Calculated properties

Formula	Space group	System	Theory	Remark	Result	experiment
Pb$_2$HfTiO$_6$	Pmm2	-	DFT-PBEsol	-	V/N 13.4 Å³/atom	-
ordered Hf$_{0.25}$Ti$_{0.75}$S$_2$	Cm	-	r²SCAN+D3(BJ)	-	hole effective mass m$_h$* harmonically averaged over directions 0.920 mₑ	-
LaYGa$_2$O$_6$	P4/mmm	-	HSEsol	-	computed direct band gap 4.934 eV	-
Nd$_2$CoO$_4$	Fmmm	-	DFT (r2SCAN)	not the ground state; doubtful: it includes the strain energy of another functional's geometry	formation energy -2.85 eV per atom	-
PdCo$_3$Ge$_4$	Pm	-	DFT-PBE	-	average of the 10 shortest interatomic distances from the Co site 2.610 Å	-
patronite vanadium tetrasulfide	-	-	rev-vdW-DF2	-	formation energy -0.70 eV per atom	-
yttrium (Y)	Fm-3m	under an applied pressure of 6 GPa	SCAN	-	density of states N(E) averaged over approximately E$_F$ ± 0.2 eV 1.319 states/eV per atom; enthalpy relative to hcp 23.04 meV atom⁻¹	-
ErFeNiSi2	I-4m2	-	DFT-PBE	-	density ρ 7.575 g/cm³; avg. NN distance r$_{NN}$ 2.434 Å; a 3.883 Å; unit-cell edge length c 9.825 Å; average of the 4 shortest interatomic distances from the Fe site 2.289 Å	-
ordered WSe$_{1.5}$Te$_{0.5}$	-	sheet	hybrid DFT (HSE06)	doubtful	electron affinity 3.22 eV	-
LuCo$_3$B$_2$	P6/mmm	in the unit cell of ScCo$_3$B$_2$	DFT-PBE	-	magnetic moment per atom 0.00 μB per atom	-
Cs$_2$CuF$_6$	Fm-3m	uniaxial [111] strain of -3%	DFT-PBE	-	density of states N(E) averaged over approximately E$_F$ ± 0.2 eV 0.602 states/eV per atom; near-E$_F$ spin polarization 99.99 %; maximum spin magnetic moment on a single atom 0.483 μ_B; energy relative to the unstrained structure 0.835 meV atom⁻¹; uniaxial tensile stress (negative in compression) -0.550 GPa	-
fcc aluminum	-	starting from cubic close packing	DFT (r2SCAN)	-	V/N 15.9 Å³/atom	volume = 16.60 Å³/atom (diffraction)
norsethite BaMgC$_2$O$_6$	R-3m	-	MACE-MPA-0 (machine-learned potential)	-	G$_{Hill}$ 32.31 GPa; Young's modulus E in the Hill approximation 83.70 GPa; C$_{11}$ 173.9 GPa; C$_{12}$ 64.55 GPa; C$_{13}$ 32.86 GPa; C$_{33}$ 73.72 GPa	-
tetragonal CrTeO6	#99	-	PET-OMat-S (machine-learned potential)	-	lowest q = 0 optical phonon frequency ν$_{opt}$ (minus sign if imaginary) -119.0 cm-1	-
Hf$_2$ZrS$_3$Se$_3$	P3m1	under biaxial strain of -1.5% in the (0001) plane	r²SCAN+D3(BJ)	-	energy relative to the unstrained structure 5.551 meV atom⁻¹; mean in-plane normal stress in the tension-positive convention -2.512 GPa	-
WVC2	P3m1	-	MS2	-	density of states N(E) averaged over approximately E$_F$ ± 0.4 eV 0.501 states/eV per atom	-
Hf$_3$ZrCN$_3$	Pmm2	under biaxial strain of -3% in the (001) plane	DFT-PBEsol	-	largest Zr–ligand distance in the first coordination shell 2.308 Å; ε$_⊥$ (normal to the (001) plane) 2.066 %	-
zirconium dioxide (ZrO$_2$)	Pnma	in the unit cell of TiO$_2$	DFT (r2SCAN)	-	computed electronic band gap 5.03 eV	ZrO2 (phase not stated): band gap = 5.8 eV (gate oxide)
MnAs$_2$FeO$_6$	R3m	-	PW91	doubtful: it includes the strain energy of another functional's geometry	formation energy -1.26 eV per atom	-
Ag$_2$NiSn	Pmn2$_1$	under biaxial strain of -1.6% in the (010) plane	DFT-PBEsol	-	V/N 16.0 Å³/atom	-
Pd$_8$In$_2$Se	P4/mmm	+6.75% shear, axes [100] and [001]	optB88-vdW	-	density of states N(E) averaged over approximately E$_F$ ± 0.4 eV 0.353 states/eV per atom	-
low-cristobalite gallium phosphate	-	-	DFT (LDA)	-	computed direct band gap 4.359 eV	GaPO4 (P3121): band gap = 7.1 eV
bunsenite (nickel(II) oxide)	-	+1.6% biaxial strain parallel to (110), zero out-of-plane strain	DFT (r2SCAN)	not the ground state	maximum spin magnetic moment on a single atom 1.698 μ_B	unstrained NiO (Fm-3m): ordered moment = 1.81 μB (single crystal, for Ni, spin moment gS, neutron diffraction)
ordered Zr$_{0.5}$Ti$_{0.5}$O$_2$	P2/c	under biaxial strain of +2% in the (010) plane	DFT (r2SCAN)	doubtful	hole effective mass m$_h$* harmonically averaged over directions 1.871 mₑ	-